Task: estimate the optB88-vdW result for FeCr$_{2}$S$_{4}$ in C2/m, #12 ((001) in-plane biaxial strain of -2.4%).
Answer: calculated band gap E$_{g}$ 0.00 eV

Q: What does DFT-PBEsol give for NbRhCo$_{2}$ in P4/mmm, #123?
A: The bulk elastic modulus is 268 GPa.

In experiments on unstrained AlP (F-43m), the static permittivity is 9.8 (compilation).
Task: estimate the DFT-r2SCAN result for AlP in P4$_{2}$/mnm, #136 ((100) in-plane biaxial strain of -1.5%).
Answer: static dielectric constant κ 9.4

Q: What does SevenNet-l3i5+D3(BJ) (machine-learned potential) give for Ga$_{2}$SnSi$_{3}$O$_{11}$ in P1, #1?
A: The lowest optical phonon frequency at Γ (imaginary shown as negative) is 56.67 cm⁻¹.

Q: What does DFT-PBEsol give for Mo4WRu3 in P4/mmm?
A: The cell volume per atom is 14.8 Å³ per atom.

Task: estimate the BEEF-vdW result for ordered Ge$_{0.4}$Si$_{0.6}$ in R$\bar{3}$m, #166.
Answer: cell volume per atom 21.7 Å³ per atom

Q: What does DFT (LDA) give for Rb$_{3}$ClBr$_{2}$ in P$\bar{3}$m1, #164 (with the lattice vectors of Cs$_{3}$ClBr$_{2}$) (remark: without LO-TO splitting)?
A: The maximum zone-center phonon frequency (no LO-TO splitting) is 122 cm⁻¹.

Task: estimate the G0W0+BSE result for ordered Mg$_{0.5}$Zn$_{0.5}$Te in Pmc2$_{1}$, #26.
Answer: n at 589 nm including e–h interaction 2.774